hexagonal NbW2MoS8 (space group No. 187) was studied in PBE+D3(BJ), where its formation energy per atom equals -1.01 eV per atom.

HfGeTiSiO8 (space group I-4m2) was studied in GGA-PBEsol, where its formation energy per atom equals -2.47 eV per atom.

Within SevenNet-0 (machine-learned potential), monoclinic FeCo4 (space group No. 12) is found to have a formation energy per atom of -0.02 eV per atom.

Within GGA-PBEsol, tetragonal ditantalum silicide (Ta2Si) (space group No. 140) is found to have a formation energy per atom of -0.60 eV per atom. Experimentally, Ta2Si (I4/mcm) has a formation enthalpy of -0.434 eV/atom (298 K).

MgCdZn2O4 (space group Amm2) was studied in r²SCAN, where its formation energy per atom equals -1.80 eV per atom.

Within r²SCAN, monoclinic In3GaAlSb5 (space group No. 6) is found to have a formation energy per atom of -0.22 eV per atom.

RuB2 (space group Pmmn) was studied in r2SCAN+D3(BJ)-ATM (remark: doubtful: it includes the strain energy of another functional's geometry), where its formation energy per atom equals -0.31 eV per atom.

Within revPBE, tetragonal NbTiCN (space group No. 119) (remark: doubtful: it includes the strain energy of another functional's geometry) is found to have a formation energy per atom of -1.01 eV per atom.

Within GGA-PBEsol, rhombohedral Al2CS (space group No. 166) (remark: doubtful: it includes the strain energy of another functional's geometry) is found to have a formation energy per atom of -0.44 eV per atom.

Al7GaTe3Se3S2 (space group Pm) was studied in r2SCAN+D3(BJ), where its formation energy per atom equals -0.68 eV per atom.

Within PBE+D4, 6H-ZnS (space group P63mc) (remark: doubtful: it includes the strain energy of another functional's geometry) is found to have a formation energy per atom of -0.94 eV per atom. Experimentally, ZnS (phase not stated) has a formation enthalpy of -48.5 kcal/mol, or -1.05 eV/atom (298 K).

monoclinic SrPbZrTiO6 (space group No. 6) was studied in SevenNet-l3i5 (machine-learned potential), where its formation energy per atom equals -2.77 eV per atom.

trigonal Mg3CdZn2O6 (space group No. 156) was studied in LAK, where its formation energy per atom equals -2.27 eV per atom.

Within GGA-PBE, monoclinic SiGe (space group No. 8) is found to have a formation energy per atom of 0.02 eV per atom.

A two-dimensional crystal of hexagonal InGaSe2 (space group No. 186) (number of layers: 1) was studied in PBE+D3(BJ), where its formation energy per atom equals -0.43 eV per atom.

Within r²SCAN, rhombohedral PbCdTe2 (space group No. 166) (remark: doubtful: it includes the strain energy of another functional's geometry) is found to have a formation energy per atom of -0.43 eV per atom.

Within GGA-PBEsol, trigonal In3AsSb2 (space group No. 156) is found to have a formation energy per atom of -0.10 eV per atom.

MgZnCdO3 (space group Cm) was studied in LDA (remark: doubtful: it includes the strain energy of another functional's geometry), where its formation energy per atom equals -1.79 eV per atom.

A two-dimensional crystal of Mg2Fe2Cl2I5Br was studied in GGA-PBEsol, where its formation energy per atom equals -0.92 eV per atom.

rhombohedral GeSb2Se2Te2 (space group No. 160) was studied in r2SCAN+rVV10 (remark: doubtful: it includes the strain energy of another functional's geometry), where its formation energy per atom equals 0.00 eV per atom.

cubic In4SbAs3 (space group No. 215) was studied in PET-OMAD-S (machine-learned potential), where its formation energy per atom equals -0.15 eV per atom.

InGa2As3 (space group Imm2) was studied in LDA, where its formation energy per atom equals -0.27 eV per atom.

monoclinic FeCoNi4B6 (space group No. 8) was studied in LDA (remark: doubtful: it includes the strain energy of another functional's geometry), where its formation energy per atom equals -0.33 eV per atom.

Within GGA-PBE, geikielite (magnesium metatitanate) is found to have a formation energy per atom of -2.98 eV per atom. When it is measured, the formation enthalpy is -1570 kJ/mol (298 K, Kubaschewski's thermochemical tables).